First-principles data

compound  space group  case  method  remark  result  measured
TiTaMo3S10  Cm, No. 8  -  r²SCAN  -  calculated bandgap 0.00 eV  -
MAX-phase Ti2GaC  -  -  GGA-PBEsol  -  electrical resistivity at 300 K 13.6 μΩ cm  -
NaBaCo2O4  I-4, No. 82  -  r2SCAN+U  -  theoretical density 4.98 g/cm^3; signed distance to the hull of all other phases (positive above) 67 meV atom⁻¹  -
Na2LiF3  C2/m, No. 12  -  HSE  -  calculated smallest direct band-gap energy Eg,dir 9.19 eV  -
La2Cd  P63/mmc, No. 194  -  a learned potential, on a structure that the potential relaxed and DFT didn't  -  mean atomic volume of the structure optimised with a machine-learned potential and not with DFT 31.56 Å³/atom; E_f (MLIP energy and geometry, not DFT-relaxed) -0.185 eV per atom; ΔE_MLIP vs. competing phases (MLIP-relaxed, not DFT-relaxed) 46 meV atom⁻¹  -
Tl2BaTe2O8  R-3m, No. 166  -  GGA-PBE  -  average electron effective mass 0.46 m_0  -
rhombohedral germanium(II) selenide  -  -  r2SCAN+rVV10  without LO-TO splitting  highest optical phonon frequency at Γ 175 cm⁻¹  GeSe (gamma, hexagonal layered, P63mc): highest zone-centre phonon 269 cm⁻¹ (Raman spectroscopy)
Li2Ti2CO2  R-3m  -  r2SCAN+rVV10  -  hyperbolic bandwidth 1.43 eV; CIELAB chroma C*ab 15; CIELAB lightness 65; a* 2; color coordinate b* 15; lowest of the three principal plasma energies 0.37 eV  -
NaZr2N3  C2/m  -  HSE  -  calculated bandgap 1.51 eV  -
yttrium monoaluminate  Pnma, No. 62  temperature: 300, grain: 20  Boltzmann equation in r2SCAN  -  average lattice thermal conductivity at 300 K from the Boltzmann transport equation with r2SCAN 11.38 W/(m K); lattice thermal conductivity along the least conductive direction at 300 K (BTE, r2SCAN) 9.99 W/(m K); highest-to-lowest directional ratio of lattice thermal conductivity κl at 300 K obtained by solving the BTE with r2SCAN force constants 1.24; mean relative spectral width of the phonon modes at 300 K from Boltzmann transport theory at the r²SCAN level 1.5 %; relative coherence contribution to the lattice thermal conductivity at 300 K (BTE, r2SCAN) 5 %; r2SCAN lattice thermal conductivity at 300 K for a grain size of 20 nm 4.1 W/(m K)  thermal conductivity 11 W/(m K) (orthorhombic)
KBBr4  Pnna  -  r²SCAN  -  mean atomic volume 31.5 Å³/atom  -
La3AlO  Pm-3m, No. 221  -  r²SCAN  -  net spin moment 0.00 μB/atom  -
RhIn2  Fm-3m, No. 225  -  phonons alone in PBEsol, at 300 K  -  electronic mean free path ℓ at T = 300 K 12.5 nm  -
Na2Mo2O7  Cmce  -  r2SCAN+rVV10  -  Brillouin figure (n⁷p²/ρv)_max 335.3 10⁻⁹ m² s/kg; pressure derivative of the average refractive index (dn/dP) 11.86 10⁻³ per GPa; highest photoelastic stress coefficient 7.7 per TPa; maximum acousto-optic figure of merit M2 for longitudinal waves 8.57 10⁻¹⁵ s³/kg  -
MoO3·2H2O  C2/m, No. 12  -  r2SCAN+rVV10  -  net spin moment 0.00 μB/atom  -
sulvanite-type copper tantalum selenide  P-43m, No. 215  -  r²SCAN  -  average electron effective mass 1.10 m_0  -
PtCdSn  F-43m, No. 216  -  r2SCAN+rVV10  -  net spin moment 0.00 μB/atom  -
Cs6K2O  I4/mmm, No. 139  -  r2SCAN+rVV10  -  theoretical density 1.99 g/cm^3; cohesive energy 1.42 eV per atom  -
AcAsS  P21/m, No. 11  -  r2SCAN+D4  -  theoretical density 7.07 g/cm^3; signed distance to the hull of all other phases (positive above) -90 meV atom⁻¹  -
LiAlC  P63mc  -  r²SCAN  -  calculated Kane energy parameter of the lowest vertical band-to-band transition 8.35 eV  -
LuYTe3  R-3, No. 148  -  r2SCAN+rVV10 with independent particles and r2SCAN+rVV10's gap  -  IPA optical dielectric constant 8.73; variation of the optical absorption onset with polarisation 0.23 eV  -
erbium vanadate  I41/a, No. 88  -  r²SCAN  without LO-TO splitting  highest optical phonon frequency at Γ 847 cm⁻¹  ErVO4 (I41/amd): highest zone-centre phonon 890 cm⁻¹ (Raman)
TiTcH3  P4/nmm, No. 129  -  r²SCAN  -  mean atomic volume 7.7 Å³/atom  -
Ba2MgGe2  P4/mbm, No. 127  -  r²SCAN  -  net spin moment 0.08 μB/atom  -